Simulation summary

W₂ScKO₈ (space group P3̄m1) by r2SCAN+rVV10 => mean atomic volume 17 Å³/atom
V₅O₉B (space group Cmc2₁) by r2SCAN+U => mean atomic volume 13 Å³/atom
SnMnCo₂ (space group Fm3̄m) by r²SCAN => mean atomic volume 13 Å³/atom [observed: volume = 13.57 Å³/atom (diffraction)]
Nd3Au3Bi4 (space group I-43d) by r2SCAN+rVV10 => mean atomic volume 27 Å³/atom
CrAg₆Cl₁₂ (space group R3̄) by r²SCAN => mean atomic volume 23 Å³/atom
Bi2MgMnO6 (space group P21/c) by r2SCAN+U => mean atomic volume 12 Å³/atom
hexagonal antiperovskite BiBa₃N by HSE => mean atomic volume 34 Å³/atom
Ga₂GeO₅ (space group Pnnm) by HSE => mean atomic volume 12 Å³/atom
GaNd₄Te₃ (space group P2/c) by r2SCAN+rVV10 => mean atomic volume 31 Å³/atom
Cr₂Zr (space group Cmcm) by r²SCAN => mean atomic volume 17 Å³/atom [observed: Cr2Zr (Fd-3m): volume = 15.65 Å³/atom (diffraction)]
Al₅GaTi₄ (space group P4/m) by r²SCAN => mean atomic volume 16 Å³/atom
AuLuS₂ (space group P6₃/mmc) by r²SCAN => mean atomic volume 25 Å³/atom
Zn₃Ni₄Mn (space group R3̄m) by r²SCAN => mean atomic volume 12 Å³/atom
Ti3ON (space group Imm2) by r2SCAN+rVV10 => mean atomic volume 11 Å³/atom
AuNaGe₃ (space group I4mm) by r²SCAN => mean atomic volume 21 Å³/atom
GaSiO₃ (space group I4₁/a) by r²SCAN => mean atomic volume 16 Å³/atom
Sc6OsSb2 (space group P-62m) by r²SCAN => mean atomic volume 22 Å³/atom
TiZrN (space group I4₁md) by r²SCAN => mean atomic volume 15 Å³/atom
OsLa₃Si₂ (space group Pnma) by r²SCAN => mean atomic volume 26 Å³/atom
chalcopyrite GaCuTe₂ by HSE06+D3 => mean atomic volume 26 Å³/atom
CdCa₅O₆ (space group C2/m) by r²SCAN => mean atomic volume 14 Å³/atom
CaFe3Si4O12 (space group P21) by r2SCAN+U => mean atomic volume 11 Å³/atom
ScLiS₂ (space group R3̄m) by r²SCAN => mean atomic volume 18 Å³/atom
NiCoMg (space group Cmcm) by r²SCAN => mean atomic volume 13 Å³/atom
B3 BeTe by r²SCAN => mean atomic volume 23 Å³/atom
GaScO₃ (space group Pnma) by r²SCAN => mean atomic volume 10 Å³/atom
GaCdAgS₃ (space group Cm) by r²SCAN => mean atomic volume 23 Å³/atom
GeSbTe3 (space group R3m) by rev-vdW-DF2 => mean atomic volume 30 Å³/atom
In₂CuLiTe₄ (space group I4̄) by r²SCAN => mean atomic volume 32 Å³/atom
Nb2SbS2 (space group P21/m) by r²SCAN => mean atomic volume 21 Å³/atom
Cd₅Tl₂Se₈ (space group I4̄m2) by r2SCAN+rVV10 => mean atomic volume 29 Å³/atom
Ni4InSb (space group P-6m2) by r2SCAN+rVV10 => mean atomic volume 13 Å³/atom